Calculated properties

crystal, space group, theory, volume [Å³/atom], experiment
MnRuPd6, "Fm-3m, cubic", DFT-r2SCAN, 15, -
GdGa3, "Pm-3m, cubic", DFT-r2SCAN, 19, -
Cs2Ni3S4, "Fmmm, orthorhombic", DFT-r2SCAN, 25, -
CuPN2, "I-42d, tetragonal", r2SCANh, 10, -
Sc5Ni3C6, "Pmm2, orthorhombic", DFT-r2SCAN, 12, -
MgSc2O4, "Cmcm, orthorhombic", DFT-r2SCAN, 11, -
Cu3Ta4S8, "R3m, rhombohedral", DFT-PBE, 17, -
Co2ZnIn5, Pnnm, DFT-r2SCAN, 20, -
GdCuOSe, "P4/nmm, tetragonal", DFT-PBE, 17, -
BaZnOTe, "P3m1, trigonal", DFT-HSE06, 26, -
SrNi2AlO6, C2/m, DFT-r2SCAN, 12, -
YCuSiSe4, I-4, r2SCAN+rVV10, 23, -
alpha-lithium metaborate, -, DFT-PBE, 10, volume 9.26 Å³/atom (diffraction)
Ca5Pd3O12, "P-62m, hexagonal", DFT-PBEsol, 12, -
PaCoAs2, "P4/nmm, tetragonal", DFT-r2SCAN, 18, -
MnC3S, "Pmm2, orthorhombic", r2SCAN+rVV10, 14, -
MoO(P2O7), "P1, triclinic", r2SCAN+U, 14, -
CH2SCl4, "P-1, triclinic", r2SCAN+D4, 19, -
MgReO4, "P2/c, monoclinic", DFT-r2SCAN, 11, -
Cs2Ba2V3F12, "P-3m1, trigonal", r2SCAN+U, 16, -
Tl2OsO2Cl4, "I4/mmm, tetragonal", r2SCAN+rVV10, 23, -
ordered Mg0.5Zn0.5SiO3, "C2/c, monoclinic", DFT-r2SCAN, 11, -
La2Cu2O5, "I4_1/amd, tetragonal", DFT-r2SCAN, 15, La2Cu2O5 (Pbam): volume 12.53 Å³/atom (diffraction)
LuSc3S6, C2/m, DFT-r2SCAN, 22, -
Ag2FeI4, "I-42m, tetragonal", r2SCAN+rVV10, 35, -
SrNi5As3, "Cmcm, orthorhombic", DFT-r2SCAN, 15, -
potassium germanyl phosphate, "Pna2_1, orthorhombic", HSEsol, 12, volume 12.42 Å³/atom (diffraction)
germanium(II) telluride, "Cmc2_1, orthorhombic", r2SCAN+rVV10, 28, GeTe (Fm-3m): volume 27.16 Å³/atom (diffraction)
CdAl2SiAs4, "I-42m, tetragonal", DFT-PBE, 24, -
Li3GaP2, "Ibam, orthorhombic", DFT-PBE, 17, -
Ag3Cu3Mn2O10, "C2/m, monoclinic", r2SCAN+U, 12, -
KSiB3, "R-3m, rhombohedral", r2SCAN+rVV10, 13, -